Simulation summary

DFT-PBEsol gives MnCo4Ga3 in P4/mmm a density of states N(E) averaged over approximately E_F ± 0.2 eV of 0.582 states/eV per atom, a spin polarisation in the vicinity of the Fermi level of 48.19 % and a largest local magnetic moment (spin contribution) of 2.788 μ_B.
rev-vdW-DF2 predicts that MoNbS6W in P3m1 (+3% strain applied along the [11-20] axis) has a density of states N(E) averaged over approximately E_F ± 0.2 eV of 0.304 states/eV per atom.
DFT-PBEsol gives Al4Co2Ir in R-3m a density of states N(E) averaged over approximately E_F ± 0.2 eV of 0.595 states/eV per atom, a shear modulus (VRH average) of 95.12 GPa, a VRH-averaged elastic modulus E of 239.7 GPa, an elastic stiffness constant C11 of 314.2 GPa, an elastic stiffness constant C12 of 110.2 GPa and an elastic stiffness constant C13 of 87.25 GPa.
rev-vdW-DF2 predicts that Ga2InMg3Pd2Ru in Amm2 has a density of states N(E) averaged over approximately E_F ± 0.2 eV of 0.362 states/eV per atom.
DFT-PBEsol predicts that Ni2PbGa2 in P63/mmc (on the lattice of Pt2PbGa2) has a density of states N(E) averaged over approximately E_F ± 0.2 eV of 0.517 states/eV per atom, a shear modulus (VRH average) of 23.76 GPa, a VRH-averaged elastic modulus E of 59.33 GPa, an elastic stiffness constant C11 of 63.59 GPa, an elastic stiffness constant C12 of 28.84 GPa and an elastic stiffness constant C13 of 26.90 GPa.
PBEsol+SOC predicts that Pd3Sb4Sr2 in P-4m2 (lattice parameters set to Sr2Ni3Sb4 values) has a density of states N(E) averaged over approximately E_F ± 0.2 eV of 0.353 states/eV per atom.
OFR2 gives Co2Ni2In2BiSb in Pm a density of states N(E) averaged over approximately E_F ± 0.2 eV of 0.625 states/eV per atom.
DFT-r2SCAN gives Ca2O6RuZn in I4/m a density of states N(E) averaged over approximately E_F ± 0.2 eV of 0.244 states/eV per atom, a spin polarisation in the vicinity of the Fermi level of 100 % and a largest local magnetic moment (spin contribution) of 1.210 μ_B.
mBEEF predicts that Hf5N4 in I4/m (under biaxial strain of -3.6% in the (110) plane, other dimensions fixed) (remark: doubtful: the k-mesh, or the interpolation on it, may be too coarse) has a density of states N(E) averaged over approximately E_F ± 0.2 eV of 0.424 states/eV per atom.
r2SCAN-L predicts that Hf2Co6B in Fm-3m has a density of states N(E) averaged over approximately E_F ± 0.2 eV of 0.376 states/eV per atom, a spin polarisation in the vicinity of the Fermi level of -69.51 % and a largest local magnetic moment (spin contribution) of 0.593 μ_B.
DFT-r2SCAN predicts that FeGe2HfSc in C2/m has a density of states N(E) averaged over approximately E_F ± 0.2 eV of 0.623 states/eV per atom, a shear modulus (VRH average) of 81.66 GPa, a VRH-averaged elastic modulus E of 205.4 GPa, a ν_H of 0.258, an aggregate compressional wave velocity V_P of 5.415 km/s and a shear sound speed (polycrystalline) of 3.093 km/s.
DFT-r2SCAN predicts that Ag3Al5IrRu in Cm (lattice parameters set to RuIrCu3Al5 values) has a density of states N(E) averaged over approximately E_F ± 0.2 eV of 0.271 states/eV per atom.
r2SCAN-L gives TeSe in Fm-3m a density of states N(E) averaged over approximately E_F ± 0.2 eV of 0.569 states/eV per atom, an average Fermi velocity of 15.07 10⁵ m/s and a ΔE (vs. P1 phase) of 163.6 meV/atom.
DFT-r2SCAN predicts that KCaNb2O6 in Cmmm has a density of states N(E) averaged over approximately E_F ± 0.2 eV of 0.182 states/eV per atom.
r2SCAN+SOC gives InPd6Te in P4/mmm a density of states N(E) averaged over approximately E_F ± 0.2 eV of 0.460 states/eV per atom.
DFT-HSE06 predicts that CGa2GeTi4 in P-3m1 has a density of states N(E) averaged over approximately E_F ± 0.2 eV of 0.391 states/eV per atom.
DFT-r2SCAN predicts that Al5Co4Cu in R-3m (+2% biaxial strain parallel to (0001)) has a density of states N(E) averaged over approximately E_F ± 0.2 eV of 0.598 states/eV per atom, an E(ε) − E(0) of 11.74 meV/atom and a mean biaxial stress (tension positive) of 7.854 GPa.
GAM predicts that Pt6In2SnSb in P-6m2 has a density of states N(E) averaged over approximately E_F ± 0.2 eV of 0.484 states/eV per atom.
DFT (LDA) gives B2Co3Nb in P6/mmm a density of states N(E) averaged over approximately E_F ± 0.2 eV of 0.507 states/eV per atom.
GAM gives PdGaCl6 in P-1 (remark: doubtful: the average over energy may be far from the value at the Fermi level itself, and can even change the other way) a density of states N(E) averaged over approximately E_F ± 0.2 eV of 0.640 states/eV per atom.
SCAN+rVV10 predicts that NbFe4Rh in F-43m (spins up-up-down-down) has a density of states N(E) averaged over approximately E_F ± 0.2 eV of 1.286 states/eV per atom and a largest local magnetic moment (spin contribution) of 2.254 μ_B.
LDA+SOC predicts that ReS4Sn in C2/m (P = 4 GPa) has a density of states N(E) averaged over approximately E_F ± 0.2 eV of 0.617 states/eV per atom and a largest local magnetic moment (spin contribution) of 0.000 μ_B.
DFT-HSE06 predicts that AgIr5 in P4/mmm has a density of states N(E) averaged over approximately E_F ± 0.2 eV of 0.620 states/eV per atom.
DFT (LDA) predicts that Sc3Rh2Pt in P4/mmm (-1% biaxial strain in the (001) plane) (remark: doubtful: the k-mesh, or the interpolation on it, may be too coarse) has a density of states N(E) averaged over approximately E_F ± 0.2 eV of 0.450 states/eV per atom, an E(ε) − E(0) of 2.571 meV/atom and a mean biaxial stress (tension positive) of -2.422 GPa.
DFT-PBEsol predicts that Ag3TiZr2 in P4/mmm has a density of states N(E) averaged over approximately E_F ± 0.2 eV of 0.958 states/eV per atom, a spin polarisation in the vicinity of the Fermi level of -0.40 %, a shear modulus (VRH average) of 39.61 GPa, a VRH-averaged elastic modulus E of 106.7 GPa, an elastic stiffness constant C11 of 147.7 GPa and an elastic stiffness constant C12 of 87.36 GPa.
N12 predicts that AuBi4CuIn2 in P3m1 (-0.5% biaxial strain parallel to (0001)) has a density of states N(E) averaged over approximately E_F ± 0.2 eV of 0.488 states/eV per atom.
WC predicts that GaPu in R-3m (remark: not the ground state) has a density of states N(E) averaged over approximately E_F ± 0.2 eV of 2.305 states/eV per atom, an average Fermi velocity of 2.081 10⁵ m/s, a spin polarisation in the vicinity of the Fermi level of 63.37 % and a largest local magnetic moment (spin contribution) of 3.942 μ_B.
DFT-r2SCAN gives Al4Co2NiRu in P4/mmm (+2.4% biaxial strain parallel to (100)) a density of states N(E) averaged over approximately E_F ± 0.2 eV of 0.304 states/eV per atom, a spin polarisation in the vicinity of the Fermi level of 12.99 % and a largest local magnetic moment (spin contribution) of 0.728 μ_B.
MS-B86bl predicts that rhombohedral FeLaO3 has a density of states N(E) averaged over approximately E_F ± 0.2 eV of 0.334 states/eV per atom, a spin polarisation in the vicinity of the Fermi level of -31.62 % and a largest local magnetic moment (spin contribution) of 3.868 μ_B. In the lab, FeLaO3 (orthorhombic perovskite, Pnma) shows an ordered moment of 3.9 μB (for Fe).
DFT-PBEsol gives CuNbPtW in Pmm2 (P = 16 GPa) a density of states N(E) averaged over approximately E_F ± 0.2 eV of 0.658 states/eV per atom and an average Fermi velocity of 4.031 10⁵ m/s.
DFT-PBEsol gives Sr3MgO in Pm-3m a density of states N(E) averaged over approximately E_F ± 0.2 eV of 0.780 states/eV per atom.
AM05 gives Bi2FeO6Ru in R-3m a density of states N(E) averaged over approximately E_F ± 0.2 eV of 0.362 states/eV per atom, a spin polarisation in the vicinity of the Fermi level of -92.90 % and a largest local magnetic moment (spin contribution) of 3.719 μ_B.